compound & symmetry & system & theory & remark & result & experimental value \\
\hline
TiAgGe$_2$ & P$\bar{1}$ & (001) face & r2SCAN meta-GGA & - & surface energy 0.80 J/m2 & - \\
ZnIn$_2$Te$_4$ (zinc indium telluride) & I$\bar{4}$ & - & DD-RSH-CAM with spin-orbit coupling & - & calculated band gap 1.67 eV & band gap = 1.4 eV (roughly, a direct gap, at an unstated temperature, by optical absorption) \\
LaB3O6 & C2/c & - & GGA-PBEsol & - & net moment 0.00 μB/atom & - \\
BaIrSi & Cmce & - & GGA-PBEsol & - & energy of formation -0.70 eV/atom & - \\
CsSc$_3$Te$_4$ & R$\bar{3}$m & - & r2SCAN meta-GGA & - & shear modulus 24 GPa; Young's modulus 61 GPa & - \\
YAuTe$_2$ & P3m1 & - & r2SCAN meta-GGA & - & density 7.27 g/cm³; energy above competing phases 108 meV/atom; cohesive energy 4.00 eV/atom & - \\
UHf3C4 & Cmmm & (100) surface & RPBE & on the UHfC2 side of (100), next to C, Hf and U & barrier to splitting gaseous N2 in RPBE 1.05 eV; energy of N2's fragments side by side in RPBE -1.21 eV & - \\
PtTi15O32 & P-4m2 & - & r2SCAN meta-GGA & - & volume 11.5 Å³/atom & - \\
HfTaCo$_5$Ni & Immm & - & r2SCAN meta-GGA & - & density 12.08 g/cm³; energy above competing phases 90 meV/atom; cohesive energy 5.46 eV/atom; states at Fermi level 0.62 per eV per atom & - \\
Ti5NiCd2 & P4mm & - & r2SCAN meta-GGA & - & density 6.38 g/cm³; energy above competing phases 36 meV/atom; cohesive energy 3.90 eV/atom; states at Fermi level 0.65 per eV per atom & - \\
Sc$_6$Ni$_3$Zn$_2$ & I4/mmm & - & r2SCAN meta-GGA & - & density 4.99 g/cm³; energy above competing phases 19 meV/atom; cohesive energy 4.13 eV/atom; states at Fermi level 0.69 per eV per atom & - \\
Li$_4$ZnGe$_2$TeSe$_6$ & Cc & - & HSE06 hybrid DFT & - & calculated band gap 2.66 eV & - \\